MACE-MPA-0 (machine-learned potential) run on orthorhombic Ti2Rh2CoNi3 in Fmmm, #69 finished: volume = 12.8 Å^3/atom
r²SCAN run on rhombohedral B3AlAsSb3 in R3m, #160, on the lattice of B3AlPSb3 finished: lowest zone-center optical phonon frequency (negative if imaginary) = 47.92 cm-1
PBEsol run on tetragonal LiBaGaSb2 in I-4m2, #119 finished: lowest zone-center optical phonon frequency (negative if imaginary) = 67.60 cm-1
HSE06 run on MgHgO2 in R-3m, at 16 GPa finished: calculated minimum direct energy gap = 3.426 eV
r2SCAN+SOC run on rhombohedral HgBeZn2S4 in R3m, #160 finished: calculated minimum direct energy gap = 1.415 eV
optB86b-vdW run on orthorhombic Be2Hg2STe3 in Pmm2, #25, -2% biaxial strain in the (001) plane finished: energy relative to the unstrained structure = 4.434 meV/atom, average in-plane stress (tensile positive) = -1.365 GPa
RPA@r2SCAN run on orthorhombic ordered Al0.25Ga0.75N in Amm2, #38 finished: ΔH_mix relative to GaN (P42/mnm) and AlN (P42/mnm) = 4.563 meV/atom
PBEsol run on rhombohedral Cu4SnSb10 in R3m, #160 finished: bulk modulus B = 33 GPa
optB86b-vdW run on CuInAg in P21/m (remark: doubtful: it includes the strain energy of another functional's geometry) finished: heat of formation = 0.04 eV atom⁻¹
r²SCAN run on SrSbPO6 in P312, on the lattice of SrSbAsO6 finished: lowest zone-center optical phonon frequency (negative if imaginary) = 115.6 cm-1, ε_∞ (isotropic average) = 3.257, directionally averaged long-wavelength refractive index = 1.805, n_e − n_o = -0.202
r²SCAN run on tetragonal ordered Sr0.5Ca1.5Li in P4mm, #99 finished: D_calc = 1.614 g/cm3, average nearest-neighbor distance = 3.500 Å, a-axis length = 4.063 Å, lattice constant c = 13.82 Å, ⟨d⟩ from the Li site to its 8 NNs = 3.522 Å
LDA run on triclinic H2InBr5 in P1, #1 (remark: doubtful: it includes the strain energy of another functional's geometry) finished: heat of formation = -0.76 eV atom⁻¹
optB88-vdW run on tetragonal Ba2SrLa3Ca6 in I4mm, #107 (remark: doubtful: it relaxed to a cell whose proportions differ from the given one's by over 8%) finished: mean density of states in a window of roughly ±0.4 eV centred on E_F = 1.417 states/eV per atom, ΔH_mix relative to BaSr2Ca3 (P4/mmm) and BaLa2Ca3 (P4/mmm) = 8.276 meV/atom
PBEsol run on Pd2InF8 in C2/m finished: mean density of states in a window of roughly ±0.4 eV centred on E_F = 0.263 states/eV per atom, arithmetic mean of the Voigt and Reuss shear moduli = 17.66 GPa, Young's modulus (Voigt–Reuss–Hill average) = 46.09 GPa, ν_VRH = 0.305, longitudinal acoustic velocity (polycrystalline average) = 3.477 km/s, speed of sound (shear waves, polycrystal) = 1.841 km/s
HSE06 run on rhombohedral CsInO2 in R-3m, #166 finished: calculated minimum direct energy gap = 3.616 eV
PBEsol run on orthorhombic ordered Cs0.2Rb0.8Cl in Immm, #71 finished: heat of formation = -2.00 eV atom⁻¹
r²SCAN run on orthorhombic GaAl2N3 in Immm, #71, -0.8% uniaxial strain along [010] finished: volume = 8.6 Å^3/atom
r2SCAN+D4 run on rhombohedral CdS in R3m, #160 (remark: without LO-TO splitting) finished: top zone-centre optical mode = 299 cm-1; vs expt.: CdS (F-43m): highest zone-centre phonon = 246 cm⁻¹ (film, 4.1 nm, 100 K, in situ resonant Raman)
r2SCAN+rVV10 run on orthorhombic TiZrTa2N4 in Pmm2, #25 finished: mean density of states in a window of roughly ±0.2 eV centred on E_F = 0.342 states/eV per atom
HSE06 run on tetragonal WNb6Pd in I4/mmm, #139 finished: heat of formation = -0.08 eV atom⁻¹
PBEsol run on cubic ScTi3N4 in Pm-3m, #221 finished: mean density of states in a window of roughly ±0.2 eV centred on E_F = 0.393 states/eV per atom
vdW-DF run on IrPtSn4 in P4/mmm finished: volume = 24.2 Å^3/atom
PBEsol run on tetragonal TiMo2Ga in P4/mmm, #123 finished: mean density of states in a window of roughly ±0.2 eV centred on E_F = 0.521 states/eV per atom, free-carrier plasma energy averaged over all directions = 5.373 eV, basal-plane Drude plasma energy ħω_p = 5.839 eV, ω_p ∥ c = 4.293 eV, direction-averaged resistivity scaling figure of merit (ρ_0λ) = 10.32 10⁻¹⁶ Ω m², basal-plane ρλ = 9.359 10⁻¹⁶ Ω m²
SevenNet-0+D3(BJ) (machine-learned potential) run on orthorhombic PNO2F6 in Cmmm, #65, at 0.5 GPa finished: volume = 12.2 Å^3/atom